When ordered Li2MgGe0.5Si1.5Te2S4 (space group P1, triclinic) is calculated with the study of doping limits (r2SCAN, against HSE06's band edges), the p-type pinning energy relative to the VBM is 1.18 eV, the CBM energy minus n-type Fermi-level pinning energy is 0.88 eV and the lower of the two doping limits, each measured into the gap from its band edge is 0.88 eV.

When NiAs-type IrSb is calculated with r²SCAN, the G is 68 GPa and the modulus of elasticity is 182 GPa.

When LiScTe2 (space group P-3m1) (pH: 7) is calculated with a Pourbaix diagram (r2SCAN, with tabulated energies of ions and oxides), the ΔG_pbx (pH 7, 0 V) is 0.80 eV per atom, the dissolved plus gaseous atom fraction on an O- and H-free basis (pH = 7, E = 0 V) is 25 % and the Pilling–Bedworth ratio for the O-containing solids formed at pH 7 and 0 V is 0.3.

We ran RPBE on the (10-12) facet of HfSm2N3 (space group P-3m1, trigonal) and found that its DFT-RPBE adsorption energy E_ads of N is 0.35 eV.

Experiment gives ZnP2 (P41212) a band gap of 2.22 eV (roughly, an indirect gap, at 4.2 K, by optical absorption, on a single crystal). We ran HSE on ZnP2 (space group P4_12_12, tetragonal) and found that its calculated band gap Eg is 2.15 eV.

When the (10-12) facet of Hf5Sb3As (space group P6_3/mcm, hexagonal) is calculated with r²SCAN, the work function is 3.72 eV.

We ran r2SCAN+rVV10 on VTeO4F (space group P21) and found that its atomic volume is 13.4 Å³/atom.

Measurements on ThGe (Fm-3m) find a volume of 27.45 Å³/atom (diffraction). We ran r²SCAN on ThGe (space group P63/mmc) and found that its atomic volume is 28.4 Å³/atom.

When Nb3Bi2BaCsO12 (space group R32, rhombohedral) is calculated with r²SCAN, the G is 23 GPa and the modulus of elasticity is 58 GPa.

We ran the study of a defect (r2SCAN+rVV10, against HSE06's band edges) on phosphorus incorporated on the sulfur sublattice in As4S29 (space group P1, triclinic) and found that its energy of formation of the defect with the Fermi energy at the gap centre, in the growth limit that favours it is 1.69 eV.

When In3NiCu4Te8 (space group P-4, tetragonal) is calculated with r²SCAN, the crystal density is 6.05 g/cm³, the energy relative to competing phases is 33 meV atom⁻¹, the atomisation energy per atom is 3.13 eV per atom and the density of states at the Fermi level is 0.27 per eV per atom.

When the (110) facet of AlLi5Te4 (space group Pmmn, orthorhombic) (against: InP) is calculated with r2SCAN+rVV10, the E_vac − E_VBM (semilocal DFT) is 6.19 eV and the semi-local DFT electron affinity (EA) is 3.47 eV.